Simulation summary

Task: estimate the DFT (r2SCAN) result for H4I5NSn2 [P31m].
Answer: enthalpy of formation -0.43 eV atom⁻¹

Task: estimate the DFT (PBE) result for Co2K3O7P [P1].
Answer: volume per atom 17.0 Å3/atom

Q: What does r2SCAN+rVV10 give for AsMn2TeTl [Ama2]?
A: The enthalpy of formation is -0.13 eV atom⁻¹.

Task: estimate the r2SCAN+U result for O5V2 [C2/m].
Answer: enthalpy of formation -2.25 eV atom⁻¹
In the lab, O5V2 (Pmmn) shows a formation enthalpy of -1562 kJ/mol (298 K).

Q: What does DFT (PBE) give for HInO2 [Pmn2_1]?
A: The volume per atom is 10.4 Å3/atom.
In experiments on it, the volume is 9.80 Å³/atom (diffraction).

Q: What does DFT (r2SCAN) give for AuCu3-type In3Y?
A: The net spin moment is 0.00 μB/atom.

Task: estimate the hybrid DFT (HSE06) result for BeLiN [Pnma].
Answer: calculated band gap 2.86 eV

Task: estimate the DFT (r2SCAN) result for K2Pt3S4 [Fmmm].
Answer: crystal density 6.09 g/cm3, formation energy with respect to competing phases 35 meV/atom and cohesive energy 4.23 eV atom⁻¹